Crystal  Space group  Case  measured  Theory  Remark  Result
tetragonal Rb₂MgSnSe₄ (rubidium magnesium tin selenide)  I4̄  -  -  r²SCAN  -  electron effective mass 0.37 m_e
Ca4H6BrCl  C2/m  +0.75% biaxial strain in the (010) plane  -  r2SCAN+D3(BJ)  -  lowest optical phonon at the zone centre (negative if imaginary) 101.0 cm⁻¹; mean electronic relative permittivity 4.297; long-wavelength refractive index (mean over directions) 2.073
monoclinic intermetallic Ag₃CuIn₂  Pm  -  -  BLYP  doubtful  density of states within about 0.4 eV of the Fermi level 0.254 states/eV per atom
rhombohedral ordered In₀.₅Al₀.₅N  R3m  (101̄0) biaxial strain, ε = -0.8%  In0.5Al0.5N (alloy, wurtzite, P63mc): optical gap = 2.56 eV (film, sputtered on sapphire, degenerate n-type 10^20-10^21 cm-3, Burstein-Moss shifted)  HSE  -  theoretical band gap 2.0 eV
orthorhombic BiGaAlAs₃ (bismuth gallium aluminum arsenide)  C222₁  -  -  r²SCAN  -  theoretical band gap 0.0 eV
rhombohedral Bi  R3̄m  (112̄0) biaxial strain, ε = -0.8%  unstrained Bi (R-3m): smallest direct gap = 0.01 eV (semimetal, gap at L point, approximate)  HSE  -  theoretical band gap 0.0 eV
tetragonal intermetallic EuZn  P4/mmm  -  -  HSE  -  magnetic moment 0.0 μB/atom
SrHfV2O8  C2/m  +1.5% uniaxial strain along [001], other dimensions held  -  r²SCAN  -  static dielectric constant 14
tetragonal ordered Cd₀.₂₅Zn₀.₇₅S  P4̄m2  keeping the CdZn₃Se₄ lattice  -  HSE12+SOC  without LO-TO splitting  highest zone-center phonon 284 cm-1
monoclinic ordered Sn₀.₈₇₅Ge₀.₁₂₅  Cm  -  -  HSE  -  theoretical band gap 0.0 eV
cubic NbO (niobium oxide)  Pm3̄m  ε_[111] = -1%, uniaxial  unstrained NbO (Pm-3m): band gap = 0 eV (a metal, no gap)  HSE  -  theoretical band gap 0.0 eV
cubic ordered Ta₀.₂₅Nb₀.₇₅CoSi  P4̄3m  -  -  GGA-PBEsol  -  longitudinal speed of sound in a polycrystal 6.875 km/s; transverse speed of sound in a polycrystal 3.868 km/s; elastic Debye temperature 526.2 K
TiOs2Pb  Fm-3m  -  -  HSE  -  longitudinal speed of sound in a polycrystal 4.955 km/s; transverse speed of sound in a polycrystal 2.674 km/s; elastic Debye temperature 352.5 K
orthorhombic H₆Li₂O₃S  Amm2  -  -  r²SCAN  doubtful: it includes the strain energy of another functional's geometry  formation energy -1.1 eV/atom
monoclinic Au₂ClCs₂HRb₂  P2/m  -  -  HSE  -  mean distance from Cs to its 6 nearest neighbours 3.480 Å; mean distance from Rb to its 6 nearest neighbours 3.476 Å
trigonal CdSn₂Se₃ (cadmium tin selenide)  P3̄m1  -  -  TPSS  -  volume 26 Å³/atom